DFT results

| formula | space group | system | theory | result | observed |
|---|---|---|---|---|---|
| LiVS$_{2}$ | C2/m, no. 12 | - | r2SCAN | computed band gap 0.3 eV | - |
| LiMgZnNb$_{3}$N$_{6}$ | C2, no. 5 | - | r2SCAN | volume 10 Å³/atom | - |
| Ra$_{2}$LuPaO$_{6}$ | Fm$\bar{3}$m, no. 225 | - | PBE0 | net magnetic moment 0.0 μB/atom | - |
| AgBiS$_{2}$ | Pnma, no. 62 | - | Boltzmann equation in the hybrid HSE06 | share of the lattice thermal conductivity that is tunnelling between modes at 300 K by the Boltzmann equation in HSE06 14.39 %; ratio of the best direction's lattice thermal conductivity to the worst's at 300 K by the Boltzmann equation in HSE06 2.34; lattice thermal conductivity in its worst direction at 300 K by the Boltzmann equation in HSE06 0.73 W/(m K); mean width of the phonons, as a share of their frequency, at 300 K by the Boltzmann equation in HSE06 7.69 %; mean lattice thermal conductivity in HSE06 at 300 K 1.17 W/(m K) | AgBiS2 (alloy, Fm-3m): thermal conductivity = 0.68 W/(m K) (298 K, less the electrons' part) |
| ZnZrO$_{3}$ | R$\bar{3}$c, no. 167 | - | r²SCAN+rVV10 | density 5.69 g/cm³; energy above competing phases 100 meV/atom; cohesive energy 6.09 eV/atom | - |
| marcasite-type RuTe2 | Pnnm | temperature: 900, bands: hse06, carriers: electrons, doping: 19 | perturbation theory (r²SCAN) | electronic permittivity, as AMSET was given it 17.7 | - |
| V$_{2}$SiB$_{2}$O$_{10}$ | C2, no. 5 | temperature: 300 | Boltzmann equation in r²SCAN+U | mean lattice thermal conductivity in r2SCAN+U at 300 K 3.10 W/(m K); lattice thermal conductivity in its worst direction at 300 K by the Boltzmann equation in r2SCAN+U 2.25 W/(m K); ratio of the best direction's lattice thermal conductivity to the worst's at 300 K by the Boltzmann equation in r2SCAN+U 1.66; mean width of the phonons, as a share of their frequency, at 300 K by the Boltzmann equation in r2SCAN+U 6.30 %; share of the lattice thermal conductivity that is tunnelling between modes at 300 K by the Boltzmann equation in r2SCAN+U 36.08 % | - |
| InS | Pnnm, no. 58 | - | HSE06 | computed band gap 2.4 eV | band gap = 1.9 eV (single crystal, 300 K, optical measurements) |
| Cd2SbAs | P212121 | (001) surface | r²SCAN+rVV10 | surface energy 0.5 J/m2 | - |
| CrSiS$_{3}$ | P$\bar{1}$, no. 2 | - | Boltzmann equation in r²SCAN+rVV10 | share of the lattice thermal conductivity that is tunnelling between modes at 300 K by the Boltzmann equation in r2SCAN 11.44 %; mean width of the phonons, as a share of their frequency, at 300 K by the Boltzmann equation in r2SCAN 2.83 % | - |
| Li$_{3}$MgCu$_{2}$GaSi | P$\bar{4}$m2, no. 115 | - | r2SCAN | volume 13 Å³/atom | - |
| Pt$_{2}$ZnGa$_{2}$ | P$\bar{3}$m1, no. 164 | - | r2SCAN | bulk modulus 155 GPa | - |